Calculated properties

With PET-OMat-S+D3(BJ) (machine-learned potential), we obtain for ordered In0.5Ga0.5Sb in #156 ((0001) plane strained biaxially by -1%) a volume of 31.5 Å³/atom.
Calculations on BiNbO4 in #65 (under 16 GPa) with GW (G0W0@PBE) yield a calculated smallest direct gap of 1.643 eV. In the lab, BiNbO4 (P-1) at ambient pressure shows a band gap of 3.36 eV (powder, diffuse reflectance).
Calculations on SnGeSi12 in #160 ((0001) plane strained biaxially by +1.5%) with r2SCAN meta-GGA yield an energy relative to the unstrained cell of 6.087 meV/atom and a mean in-plane stress, positive in tension of 3.003 GPa.
Calculations on AlB2Sb3 in #38 with MACE-MPA-0 (machine-learned potential) (remark: doubtful: it includes the strain energy of another functional's geometry) yield a formation energy of 0.67 eV/atom.
Calculations on Ti3VSi4 in #47 with TPSS yield a volume of 13.8 Å³/atom.
Calculations on AuFeV2O7 in #5 with DFT (PBE) (remark: doubtful) yield a calculated band gap of 0.63 eV.
With revPBE, we obtain for Cd2BiTaO6 in #148 an electron effective mass of 0.45 m_e.
Calculations on Cd2AsI in #156 with PET-OMat-S (machine-learned potential) yield a bulk modulus of 36 GPa.
Calculations on face-centered cubic Mg with optB88-vdW (remark: doubtful) yield a mean Fermi velocity of 11.16 10⁵ m/s.
With DFT (PBEsol), we obtain for BaSrZr2O6 in Pmm2 (+1.5% uniaxial strain along [001]) an energy relative to the unstrained cell of 1.903 meV/atom and a uniaxial stress, positive in tension of 2.681 GPa.
Calculations on Zr5C2N3 in #166 with DFT (PBE) yield a density of states within about 0.2 eV of the Fermi level of 0.235 states/eV per atom.
Calculations on La2YAl3O9 in P4/mmm (-0.75% biaxial strain in the (001) plane) with DFT (PBE) yield an energy relative to the unstrained cell of 1.448 meV/atom and a mean in-plane stress, positive in tension of -2.914 GPa.